| Formula | Space group | System | Functional | Volume [Å³/atom] | expt. |
|---|---|---|---|---|---|
| FrBiBr₆ (francium bismuth bromide) | R3̄, no. 148 | biaxially strained by +1.5% in the (112̄0) plane | PBE0-1/3+SOC | 41.0 | - |
| MgCdHg₂Te₄ (magnesium cadmium mercury telluride) | P4̄2m, no. 111 | - | DFT-PBEsol | 34.1 | - |
| BaSnO₃ (barium tin oxide) | R3̄c, no. 167 | - | MACE-MPA-0 (machine-learned potential) | 14.6 | BaSnO3 (Pm-3m): volume = 13.87 Å³/atom (diffraction) |
| Nb-V-Cu compound Nb₂VCu₂ | Fmmm, no. 69 | - | DFT-r2SCAN | 14.6 | - |
| Nb-Au-Al compound NbAuAl | P6₃/mmc, no. 194 | - | DFT-PBEsol | 16.4 | - |
| cubic BAs | - | - | DFT (LDA) | 13.3 | volume = 13.63 Å³/atom (diffraction) |
| NaZnAsO4 | I-4 | +2% uniaxial strain along [100] | DFT-PBEsol | 14.3 | - |
| KNaTiF₆ (potassium sodium titanium fluoride) | P312, no. 149 | - | WC | 16.9 | - |
| TlInZnSiTe4 | I222 | +1.5% uniaxial strain along [100] | DFT-r2SCAN | 31.2 | - |
| V-W compound V₂W | Fmmm, no. 69 | - | DFT-r2SCAN | 14.1 | - |
| LiNaAl₂S₄ (lithium sodium aluminum sulfide) | I4̄, no. 82 | - | PET-MAD-S 1.6 (machine-learned potential) | 21.5 | - |
| Cs₂ThBr₂I₄ | C2/m, no. 12 | - | PET-MAD-S 1.6 (machine-learned potential) | 45.9 | - |